First-principles data

1. Ir8Mo in I4/mmm, (100) slab, film 8.1 angstroms in thickness: SG4 (remark: doubtful: it includes the strain energy of another functional's geometry) E_surf 3.5 J/m²
2. Rb3Ag3SbSe8 in P1, middle pair: PBEsol (remark: doubtful: the reference from which the result counts may be unsound) defect pairing energy (negative when pairing is favourable) -0.064 eV
3. Al5Pd4Mn in P4/mmm, (110) slab, film 8.5 angstroms in thickness: HSE06 magnetic moment 0.4 μB/atom
4. Fe in Fm-3m: EAM (force field) bulk modulus B_0 52 GPa [experiment: Fe (Im-3m): bulk modulus 169.8 GPa (293 K, soft)]
5. Co2EuP2 in I4/mmm, (101) slab, film 10.6 angstroms in thickness: PBEsol density of states within about 0.2 eV of the Fermi energy 1.247 states/eV per atom, spin polarisation near the Fermi level 57.69 %, highest spin magnetic moment among all atomic sites 6.648 Bohr magnetons
6. Al2In3N3As2 in Cm, neutral fluorine interstitial defect (F_i), supercell size: 30 atoms, reference: pure elements: r2SCAN+SOC energy of formation -2.8 eV
7. Hf2IrSi2 in P4/mbm, (100) surface, 12.4 Å film: PET-MAD-S 1.6 (machine-learned potential) E_surf 2.3 J/m²
8. NiAl7Pd6Pt2La4 in C2, closely spaced dopants: TM density of states within about 0.4 eV of the Fermi energy 0.714 states/eV per atom
9. YSc2Al in P4/mmm, La substituting for Y, 1 in 8: r²SCAN density of states within about 0.4 eV of the Fermi energy 1.171 states/eV per atom
10. Y2Ni4Ga3Si in P-4m2, neutral Y vacancy, 30-atom cell: PBEsol density of states within about 0.4 eV of the Fermi energy 0.631 states/eV per atom
11. AlGa2Ni3 in P4/mmm: r²SCAN a-axis length 2.887 Å, length of lattice vector c 8.531 Å, density 7.997 g cm⁻³, average nearest-neighbour interatomic distance 2.486 Å, minimum distance between any two atoms 2.484 Å
12. RuPSe in P2_1/c: r²SCAN a-axis length 5.936 Å, b 5.949 Å, length of lattice vector c 6.016 Å, conventional unit cell angle β 112.0 °
13. ordered ZnS0.1Te0.9 in Cm: r²SCAN a-axis length 34.94 Å, b 4.283 Å, length of lattice vector c 7.397 Å, conventional unit cell angle β 94.16 °
14. hexagonal MgB2: r2SCAN+D3(BJ) density of states within about 0.4 eV of the Fermi energy 0.212 states/eV per atom
15. Hf2ScN3 in P-3m1, (10-10) slab, film 11.0 angstroms in thickness: SOGGA density of states within about 0.2 eV of the Fermi energy 0.290 states/eV per atom
16. Al4Cr2Zr in I4/mmm, (101) slab, film 11.8 angstroms in thickness: r2SCAN-L (remark: doubtful: it includes the strain energy of another functional's geometry) E_surf 1.7 J/m²
17. Ga2MgTe4 in I-42m: r²SCAN computed minimum direct band gap 0.972 eV
18. SnHfS4 in C2/c, two-dimensional crystal, 1-layer slab: rVV10 CBM depth below vacuum 5.9 eV
19. BiY4AsTe2 in P2/m, neutral bismuth vacancy defect (VBi), 32 atoms/cell: r²SCAN average outward displacement of the defect's nearest neighbors -0.103 Å, maximum atomic displacement in the host lattice 0.121 Å
20. ordered Ge0.375Si0.625 in I-42m, neutral silicon vacancy defect (VSi) (next to 3 Ge and 1 Si), 64 atoms/cell: r²SCAN average outward displacement of the defect's nearest neighbors -0.155 Å, maximum atomic displacement in the host lattice 0.222 Å
21. MgB2S4 in I4/m: r²SCAN CBM effective mass 0.61 m_e
22. Mn3Fe4 in R3: r2SCAN+rVV10 density of states within about 0.4 eV of the Fermi energy 0.942 states/eV per atom, spin polarisation near the Fermi level 46.54 %, highest spin magnetic moment among all atomic sites 2.528 Bohr magnetons
23. Zr4RuPd in P4/mmm, neutral Pd vacancy, 24-atom cell: LDA density of states within about 0.4 eV of the Fermi energy 0.919 states/eV per atom
24. Al2Ru in I4/mmm, aluminum-site cobalt (CoAl), 1/32 substitution: r2SCAN+rVV10 substitutional energy 1.8 eV
25. 2H-WTe2 in P6_3/mmc: HSE06 computed band gap 1.2 eV [experiment: WTe2 (1T' monolayer, Pmn21): band gap 0.06 eV (monolayer, film, doped, ARPES)]
26. Cu3Si in Pm-3m: PET-OMAD-S (machine-learned potential) mean atomic volume 12 Å3/atom
27. Pd4Te in P-42_1c, (110) slab, film 3.8 angstroms in thickness: r²SCAN WF 4.7 eV
28. Ti4C3O in Cmmm, carbon-site germanium (GeC) (site 2 of 2), 1/12 substitution: HSE06 density of states within about 0.4 eV of the Fermi energy 0.261 states/eV per atom
29. PbYb in P4/mmm, neutral ytterbium vacancy defect (VYb), 32-atom host supercell, Pb-rich regime: PBEsol energy of formation 0.4 eV
30. AlV3 in P4/mmm, vanadium-site tantalum (Ta_V) (9-fold site), 8.33% Ta-doped: r²SCAN density of states within about 0.4 eV of the Fermi energy 0.776 states/eV per atom
31. Ga2Al2Te5Se in P1: HSE06 mixing enthalpy with respect to Cc GaAlTe3 and Cc GaAlSe3 4.665 meV/atom
32. Ga2Au5Ge2 in C2/m, (110) slab, film 10.5 angstroms in thickness: HSE06 computed band gap 0.0 eV